LiTiO₂ in P4/mmm / CHGNet 0.3.0 (machine-learned potential) / mean atomic volume: 8.8 A^3/atom
Sc₃AlN₄ in R3̄m / GGA-PBEsol / mean atomic volume: 10.5 A^3/atom
InGaAlSb₃ in P3m1 / GGA-PBEsol / bulk modulus K: 49 GPa
LiBiSn₂O₆ in P4/mmm / r²SCAN / mean atomic volume: 13.0 A^3/atom
BaFCl in F-43m, at 4 GPa / HSE06@PBE / computed bandgap energy: 8.17 eV
RbCaInP₂ in P4̄m2, +1.2% equibiaxial strain in (001) / PBEsol+D3(BJ) / mean atomic volume: 32.1 A^3/atom
CoNiSi4 in R-3m / GGA-PBEsol / mean atomic volume: 12.6 A^3/atom
Mn6Ni2CN in P4/mmm / PET-OMat-S (machine-learned potential) / bulk modulus K: 93 GPa
MnMg in Pm3̄m / GGA-PBEsol (remark: not the ground state) / density: 4.098 g/cm3 / lattice constant a: 3.178 Å
rocksalt silver monochloride in Fm3̄m / GGA-PBEsol / bulk modulus K: 58 GPa; vs expt.: bulk modulus = 44.03 GPa (rock salt, single crystal, 300 K, adiabatic, ultrasonic pulse)
3C-SiC in F-43m, +1% biaxial strain in the (111) plane / GGA-PBEsol / mean atomic volume: 10.5 A^3/atom; vs expt.: unstrained SiC (F-43m): volume = 10.35 Å³/atom (diffraction)
In3ScO6 in R3 / GGA-PBE / mean atomic volume: 13.0 A^3/atom